Simulation summary

monoclinic Pt3Pd2Ni3Si4 (space group Pm) by MACE-MPA-0 (machine-learned potential) → lowest Γ-point phonon frequency excluding acoustic modes (imaginary reported as negative) 50.73 cm⁻¹
orthorhombic GdPd2Ga (space group Pnma) by PBE+U → lattice parameter a 7.442 Å, unit-cell edge length b 7.189 Å, c-axis lattice parameter 5.673 Å
rhombohedral Cr2Se3 (space group R-3) by PET-OMat-S (machine-learned potential) → V/N 21 Å3/atom [measured: volume 19.49 Å³/atom (diffraction)]
fluorite-type SrF2 by GW (G₀W₀@PBE) → theoretical minimum direct band gap 10.05 eV
orthorhombic PbH4 (space group Cmcm) by LDA → formation energy from the elements 0.0 eV per atom
orthorhombic ordered Ga0.75Al0.25P0.5Sb0.5 (space group Pmm2) by r²SCAN+D3(BJ) → theoretical E_gap 0.6 eV
monoclinic TiSiO4 (space group P21) by rSCAN (remark: doubtful) → harmonic average of the effective mass of holes over crystal directions 1.795 m_e
TiGe (space group F-43m) by PET-MAD-S 1.6 (machine-learned potential) → formation energy from the elements 0.4 eV per atom
trigonal Se (space group P3121), biaxially strained by -1.6% in the (0001) plane by PW91 → theoretical minimum direct band gap 0.333 eV [measured: unstrained Se (P3221): smallest direct gap 1.95 eV (at an unstated temperature)]
tetragonal SrZnVO4 (space group I4mm) by BLYP → near-Fermi-level density of states (DOS, window half-width ≈ 0.2 eV) 0.503 states/eV per atom, spin polarisation in the vicinity of the Fermi level 78.68 %, highest spin magnetic moment among all atomic sites 0.673 Bohr magnetons
orthorhombic SrPbSn2O6 (space group Amm2), -1.5% strain applied along the [010] axis by PBE → V/N 14 Å3/atom
orthorhombic Hf2Ni3Si4 (space group Cmce) by PBE → V/N 14 Å3/atom
Sc3GaAs4 (space group P3m1) by HSE06 (remark: doubtful: the k-points may have missed a band edge, or a crossing of bands) → theoretical E_gap 0.4 eV
orthorhombic ordered Sn0.5Ge0.5Se (space group Pmc21) by r²SCAN+rVV10 → lowest Γ-point phonon frequency excluding acoustic modes (imaginary reported as negative) 34.31 cm⁻¹
monoclinic ScTaO4 (space group C2/c) by PBE → incompressibility 150 GPa
tetragonal PbGeTi2O6 (space group I4mm), biaxially strained by -3% in the (001) plane by PET-OMat-S (machine-learned potential) → V/N 14 Å3/atom
delafossite YCuO2 (space group R-3m), +1% uniaxial strain along [0001], other dimensions held by SevenNet-0 (machine-learned potential) (remark: without LO-TO splitting) → ω_max(Γ) 672 cm⁻¹
rhombohedral SrSc2TiO6 (space group R32) by r2SCAN → m_e* 1.21 m_e
monoclinic ordered In0.8Ga0.2Sb (space group Cm), biaxially strained by +2.4% in the (001) plane by SevenNet-l3i5 (machine-learned potential) → strain energy E_s 6.252 meV atom⁻¹, mean biaxial stress (tension positive) 1.179 GPa
tetragonal Ni2AlFe (space group P4/mmm) by PET-OMat-S (machine-learned potential) (remark: without LO-TO splitting) → ω_max(Γ) 325 cm⁻¹
β-CuCl by SevenNet-0 (machine-learned potential) → V/N 20 Å3/atom [measured: volume 21.25 Å³/atom (diffraction)]
orthorhombic BaH2 by HSE06@PBE → theoretical minimum direct band gap 4.453 eV
tetragonal ordered Si0.5Ge0.5O2 (space group P-421m) by r2SCAN → m_e* 0.37 m_e
monoclinic Cs4LiAgV2O8 (space group Cm), +3% strain along the [100] axis, no transverse cell relaxation by PBEsol → strain energy E_s 1.676 meV atom⁻¹, uniaxial stress (tension positive) 1.102 GPa
monoclinic LiNbO3 (space group C2/c) by PBE → theoretical minimum direct band gap 3.699 eV [measured: LiNbO3 (R3c): smallest direct gap 3.9 eV (single crystal, 298 K, direct transition)]
rhombohedral KNbSe3 (space group R3m), under 3 GPa by r2SCAN (remark: doubtful: the gap is so narrow that the bands may be crossed or inverted) → theoretical minimum direct band gap 0.838 eV
SnSi7 (space group Pm), -1% biaxial strain in the (001) plane by HSE06@PBE → theoretical minimum direct band gap 0.793 eV
YSc2InN4 (space group Pmm2), +2% biaxial strain in the (001) plane by PBEsol → m_e* 0.26 m_e
cubic CoNiCuIn (space group F-43m) by MACE-MPA-0 (machine-learned potential) → V/N 14 Å3/atom
tetragonal NaCuO (space group I4/mmm) by RPBE → V/N 17 Å3/atom [measured: volume 15.27 Å³/atom (diffraction)]
tetragonal MnFe3Pd2Pt2 (space group P4mm), -1.2% strain applied along the [001] axis by PBE → lattice parameter a 2.768 Å, c-axis lattice parameter 14.74 Å, mass density 12.13 g/cc, average distance from each atom to its closest neighbor 2.680 Å, minimum first-shell distance around Pd 2.668 Å, largest Pd–ligand distance in the first coordination shell 2.768 Å
Ga2AlN3 (space group P63mc) by PBEsol → theoretical minimum direct band gap 2.465 eV [measured: Ga2AlN3 (alloy, P63mc): band gap 4.09 eV (film, photoluminescence peak)]